First-principles data

CoPO4·H2O [C2/c] by r2SCAN+U → mean atomic volume 10 Å³ per atom
SrMg3Al2 [C2/m] by DFT (r2SCAN) → mean atomic volume 26 Å³ per atom
ZrCuIn [Cmcm] by DFT (r2SCAN) → mean atomic volume 18 Å³ per atom
BaSn3Sb4 [Pnma] by r2SCAN+rVV10 → mean atomic volume 34 Å³ per atom
YInS3 [R-3] by DFT (r2SCAN) → mean atomic volume 24 Å³ per atom
MoPt2Cu [Pmmm] by DFT (r2SCAN) → mean atomic volume 14 Å³ per atom
LiHoO2 [P21/c] by DFT (r2SCAN) → mean atomic volume 13 Å³ per atom
C16H15ClN2O2S [P-1] by r2SCAN+rVV10 → mean atomic volume 10 Å³ per atom
K2PtCl6-type (NH4)2ReBr6 by r2SCAN+rVV10 → mean atomic volume 16 Å³ per atom; vs measured: volume 16.50 Å³/atom (diffraction)
La2BiTe [R-3m] by r2SCAN+rVV10 → mean atomic volume 35 Å³ per atom
BaCaVF6 [P-31c] by r2SCAN+U → mean atomic volume 17 Å³ per atom
Ti2Bi [Cmcm] by DFT (r2SCAN) → mean atomic volume 20 Å³ per atom
Cs3KTe4 [Immm] by r2SCAN+rVV10 → mean atomic volume 51 Å³ per atom
MnSnO4 [I-4m2] by r2SCAN+U → mean atomic volume 12 Å³ per atom
La6Co13Sb [I4/mcm] by DFT (r2SCAN) → mean atomic volume 19 Å³ per atom
Rb3CuAu2Cl9 [P-3m1] by r2SCAN+rVV10 → mean atomic volume 25 Å³ per atom
PbAc2S4 [I-42d] by r2SCAN+rVV10 → mean atomic volume 26 Å³ per atom
Nb2O(PO4)2 [Cmce] by DFT (r2SCAN) → mean atomic volume 13 Å³ per atom
MgHf2Zr3N6 [C2/m] by DFT (r2SCAN) → mean atomic volume 12 Å³ per atom
Li3AuSe2 [Ibam] by DFT (r2SCAN) → mean atomic volume 20 Å³ per atom
SrRh3Sb2 [C2/m] by DFT (r2SCAN) → mean atomic volume 20 Å³ per atom
Tl2MoBr4Cl2 [C2/m] by r2SCAN+U+rVV10 → mean atomic volume 29 Å³ per atom
FrSc(CO3)2 [C2/c] by DFT (r2SCAN) → mean atomic volume 15 Å³ per atom
Ni3AlSi [C2/m] by DFT (r2SCAN) → mean atomic volume 11 Å³ per atom
KNa3Au2As2 [Pm] by DFT (r2SCAN) → mean atomic volume 24 Å³ per atom
Cs2TbYS4 [P-3m1] by r2SCAN+rVV10 → mean atomic volume 29 Å³ per atom
Fe2CoSn [F-43m] by DFT (r2SCAN) → mean atomic volume 13 Å³ per atom
RbYTe4 [P4/nbm] by r2SCAN+rVV10 → mean atomic volume 35 Å³ per atom
CaScGa [Pnma] by DFT (r2SCAN) → mean atomic volume 25 Å³ per atom
MgGeF6 [Fm-3m] by DFT (r2SCAN) → mean atomic volume 13 Å³ per atom
Mg4In5 [I4/mmm] by DFT (r2SCAN) → mean atomic volume 23 Å³ per atom
Y3AgIn2 [P4/mmm] by DFT (r2SCAN) → mean atomic volume 26 Å³ per atom